First-principles data

- ZrVGe [P4/nmm]: HSE mean atomic volume 17 Å^3/atom
- LaTaO4 [Cmc21], +2% uniaxial strain along [010]: rev-vdW-DF2 mean atomic volume 14 Å^3/atom [measured: unstrained LaTaO4 (Cmc21): volume = 13.61 Å³/atom (diffraction)]
- InCl$_{3}$ [C2/m]: HSE06+D3 mean atomic volume 28 Å^3/atom
- MgPt3Ag2 [P-3m1]: PET-OMat-S (machine-learned potential) mean atomic volume 16 Å^3/atom